Calculated properties

- tetragonal Sr₂ZrPbO₆ [P4/mmm, no. 123]: MACE-MPA-0 (machine-learned potential) volume per atom 15.2 Å3/atom
- Hf3ZrN4 [C2/m]: DFT-PBEsol volume per atom 11.4 Å3/atom
- hexagonal KZnP [P6₃/mmc, no. 194]: revPBE volume per atom 26.0 Å3/atom; vs experiment: volume 24.48 Å³/atom (diffraction)
- RuCuAl [Fmmm], +0.8% uniaxial strain along [001]: DFT-PBEsol volume per atom 13.3 Å3/atom
- stannite Cu₂ZnSnS₄, -1.6% [001] uniaxial strain: revPBE+D3(BJ) volume per atom 19.3 Å3/atom; vs experiment: unstrained Cu2ZnSnS4 (I-4): volume 20.02 Å³/atom (293 K, diffraction)
- cubic Ba₂InNbO₆ [Fm-3m, no. 225]: rev-vdW-DF2 volume per atom 14.7 Å3/atom
- La2BiAlO6 [P4/mmm]: DFT-PBEsol volume per atom 13.9 Å3/atom
- cubic Ni [Fm-3m, no. 225], ISPIN = 1: DFT-PBEsol volume per atom 10.3 Å3/atom; vs experiment: Ni (Fm-3m): volume 10.94 Å³/atom (293 K, diffraction)
- orthorhombic AuCuSn₈ [C222, no. 21], -2% [100] uniaxial strain: MACE-MPA-0 (machine-learned potential) volume per atom 25.3 Å3/atom
- trigonal NbW₂CN₂ [P3m1, no. 156]: PET-OMat-S (machine-learned potential) volume per atom 12.8 Å3/atom
- stishovite (SiO2) [P42/mnm], +3% uniaxial strain along [100]: non-SCC DFTB (tight binding) volume per atom 7.6 Å3/atom; vs experiment: unstrained SiO2 (P42/mnm): volume 7.77 Å³/atom (300 K, diffraction)
- trigonal Ge₂SbGaTe₅ [P3m1, no. 156]: rev-vdW-DF2 volume per atom 28.3 Å3/atom
- FePtNi2 [R-3m], +0.5% uniaxial strain along [0001]: SevenNet-l3i5 (machine-learned potential) volume per atom 12.5 Å3/atom
- trigonal ordered Cd₀.₅Zn₀.₅O [P3m1, no. 156], under 20 GPa: AM05 volume per atom 12.3 Å3/atom
- trigonal PtS₂ [P-3m1, no. 164], -0.8% [1-100] uniaxial strain: GFN1-xTB (tight binding) volume per atom 16.5 Å3/atom; vs experiment: unstrained PtS2 (P-3m1): volume 18.26 Å³/atom (diffraction)
- rhombohedral ordered CdS₀.₅Se₀.₅ [R3m, no. 160], +1% equibiaxial strain in (0001): DFT-PBE volume per atom 28.2 Å3/atom
- orthorhombic GeZr₂SiO₈ [Cmm2, no. 35], ordered Cmm2 structure with 60% unlike-atom pairs: DFT (r2SCAN) volume per atom 10.6 Å3/atom
- tetragonal BPO₄ [I-4, no. 82], under 15 GPa: DFT-PBEsol volume per atom 8.7 Å3/atom; vs experiment: BPO4 (P3121) at ambient pressure: volume 9.48 Å³/atom (diffraction)
- SnGeSi14 [P-42m]: PET-OMat-S (machine-learned potential) volume per atom 21.4 Å3/atom
- wurtzite InSb: DFT-PBE volume per atom 36.5 Å3/atom; vs experiment: InSb (F-43m): volume 34.12 Å³/atom (diffraction)
- tetragonal CaAgOF [P4/nmm, no. 129]: SevenNet-0 (machine-learned potential) volume per atom 14.5 Å3/atom
- hcp Zr: MEAM (force field) volume per atom 23.2 Å3/atom; vs experiment: volume 23.28 Å³/atom (diffraction)
- Mn2Co5Pt [P4/mmm]: DFT-PBEsol volume per atom 10.8 Å3/atom
- rhombohedral MnFe₃ [R-3m, no. 166]: DFT-PBEsol volume per atom 10.9 Å3/atom
- WCoCuAl [P4mm], +1% uniaxial strain along [100]: DFT (r2SCAN) volume per atom 12.7 Å3/atom
- orthorhombic TiGeSi₂O₈ [Immm, no. 71], -1% equibiaxial strain in (100): rigid-ion Morse (force field) volume per atom 9.0 Å3/atom
- monoclinic Ti₂Ni₂GeSi [P2₁/m, no. 11], -0.5% equibiaxial strain in (010): PET-OMat-S (machine-learned potential) volume per atom 13.5 Å3/atom
- tetragonal InGaY₂N₄ [P-42m, no. 111], -0.75% equibiaxial strain in (100): SevenNet-0+D3(BJ) (machine-learned potential) volume per atom 15.8 Å3/atom
- hexagonal SnSeTe [P6₃mc, no. 186]: DFT (LDA) volume per atom 26.6 Å3/atom
- tetragonal PbRu₂SnO₆ [P4/mmm, no. 123]: DFT-PBEsol volume per atom 12.1 Å3/atom
- trigonal BeZn₃Se₄ [P3m1, no. 156]: SevenNet-0 (machine-learned potential) volume per atom 22.1 Å3/atom
- rhombohedral MgZn₅Te₆ [R3, no. 146]: SevenNet-0 (machine-learned potential) volume per atom 30.4 Å3/atom